PET-OMAD-S (machine-learned potential) gives T2-MgAl2C2 (P-3m1) an E_f of -0.1 eV/atom.

revPBE predicts that Mg₃Ti₂O₇ (magnesium titanium oxide) (Cmc2₁) (remark: doubtful: it includes the strain energy of another functional's geometry) has an E_f of -2.7 eV/atom.

MACE-MPA-0 (machine-learned potential) predicts that LuAlO₃ (lutetium aluminum oxide) (Cm) has an E_f of -3.3 eV/atom.

GGA-PBE gives CdSb (cadmium antimonide) (P6₃/mmc) an E_f of 0.1 eV/atom. As measured, CdSb (Pbca) has a formation enthalpy of -14 kJ/mol (298 K, thermochemical tables).

GGA-PBE predicts that CuAlCr₂S₆ (copper aluminum chromium sulfide) (R3) (remark: doubtful: it includes the strain energy of another functional's geometry) has an E_f of -0.6 eV/atom.

DFT-LDA gives Sr₂BiNbO₆ (strontium bismuth niobium oxide) (Pmm2) (remark: doubtful: it includes the strain energy of another functional's geometry) an E_f of -2.7 eV/atom.

GGA-PBE predicts that Sn₂GeSiO₈ (I-4) (remark: doubtful: it includes the strain energy of another functional's geometry) has an E_f of -1.7 eV/atom.

SCAN gives Pb3HfZr2O9 (Cmmm) (remark: doubtful: it includes the strain energy of another functional's geometry) an E_f of -2.8 eV/atom.

GGA-PBE predicts that Pb₂ZrSnO₆ (lead zirconium tin oxide) (I4mm) (remark: doubtful: it includes the strain energy of another functional's geometry) has an E_f of -1.9 eV/atom.

GGA-PBE gives Na₂ClBr (P4/mmm) an E_f of -1.6 eV/atom.

DFT-LDA gives TiCoAl₂ intermetallic (I4/mmm) (remark: doubtful: it includes the strain energy of another functional's geometry) an E_f of -0.3 eV/atom.

GGA-PBE gives Ni₃Cu intermetallic (Cmmm) an E_f of 0.1 eV/atom.

GGA-PBE gives Li2SbNbO6 (R3) an E_f of -2.1 eV/atom.

GGA-PBE predicts that AsNbO₄ (P-4m2) has an E_f of -1.7 eV/atom.

PET-OMAD-S (machine-learned potential) predicts that NbTiGe₂Si₂ (F222) has an E_f of -0.6 eV/atom.

DFT-LDA gives CdCl2-type NiI₂ (remark: not the ground state) an E_f of -0.4 eV/atom. When it is measured, the formation enthalpy is -22.4 kcal/mol (298 K).

GGA-PBEsol gives PdCo7 (Fmmm) an E_f of 0.1 eV/atom.

DFT-LDA predicts that MgInGe (magnesium indium germanide) (F-43m) has an E_f of 0.0 eV/atom.

PET-OMat-S (machine-learned potential) gives Pd7Cu3 (C2) an E_f of -0.1 eV/atom.

GGA-PBEsol gives SnSi₃Ge₄ (Cc) (remark: doubtful: it includes the strain energy of another functional's geometry) an E_f of 0.1 eV/atom.

GGA-PBEsol gives Pb₈SSe₃Te₄ (C2/m) an E_f of -0.4 eV/atom.

r2SCAN meta-GGA gives NbVC (niobium vanadium carbide) (P3m1) an E_f of -0.6 eV/atom.

MACE-MPA-0 (machine-learned potential) predicts that NiCuAl intermetallic (P3m1) has an E_f of -0.2 eV/atom.

GGA-PBE predicts that SnSrTi₂O₆ (tin strontium titanium oxide) (P4mm) has an E_f of -2.7 eV/atom.

GGA-PBE gives CdHg₄Se₅ (cadmium mercury selenide) (R3m) an E_f of -0.3 eV/atom.

PET-OMat-S (machine-learned potential) gives Ti3Nb3Al2C4 (P3m1) an E_f of -0.7 eV/atom.

r2SCAN meta-GGA predicts that RuIrCo intermetallic (P3m1) (remark: doubtful: it includes the strain energy of another functional's geometry) has an E_f of 0.1 eV/atom.

PET-OMat-S (machine-learned potential) gives PdCu2AuSn2 (I4mm) an E_f of -0.2 eV/atom.

vdW-DF predicts that BiAuNH (R3m) has an E_f of 0.7 eV/atom.

DFT-LDA predicts that CoAuBi₄ intermetallic (C2/m) (remark: doubtful: it includes the strain energy of another functional's geometry) has an E_f of 0.2 eV/atom.

GGA-PBEsol predicts that Ag₈Rb₂Te₃Se₃ (Pmm2) has an E_f of -0.3 eV/atom.

r2SCAN meta-GGA gives ZrSi₆C₅Ge₂ (R3m) (remark: doubtful: it includes the strain energy of another functional's geometry) an E_f of 0.1 eV/atom.